TiPdGeSi [Pmn21], on the lattice of TiNiGeSi
functional: LDA
calculated band gap: 0.00 eV

Fr3RbAu4 [Pmmm, #47]
functional: HSE06
calculated band gap: 0.96 eV

ordered Ba0.5Sr0.5Si2 [P6/mmm, #191]
functional: HSE06
calculated band gap: 0.00 eV

C10H9N3 [P-1, #2], at 0.5 GPa
functional: HSE06+D3
calculated band gap: 3.53 eV

SrSnO3 (strontium tin oxide) [Imma, #74], +2.4% uniaxial strain along [010]
functional: evGW0@r2SCAN
calculated band gap: 3.82 eV
measured: unstrained SrSnO3 (Pnma): band gap = 3.9 eV (powder, 295 K, UV-Vis-NIR reflectance)

In7P4As3 [R3m, #160]
functional: GW (G0W0@r2SCAN)
calculated band gap: 0.70 eV

BaWO4 (barium tungsten oxide) [I41/amd, #141]
functional: vdW-DF2
calculated band gap: 4.24 eV

Si2Se3 [P-31m, #162], on the lattice of Si2Te3
functional: LAK
calculated band gap: 0.00 eV

HfZrV6Ge4 [Amm2, #38], +1.2% biaxial strain in the (001) plane
functional: HSE06
calculated band gap: 0.00 eV

In2Ga2P3As [R3m, #160]
functional: r2SCAN+rVV10
calculated band gap: 0.85 eV

MgHgZn4Te6 [P3m1, #156]
functional: HSE06
calculated band gap: 1.38 eV

V3PdCu [I4mm, #107], -1.5% biaxial strain in the (001) plane
functional: vdW-DF2
calculated band gap: 0.00 eV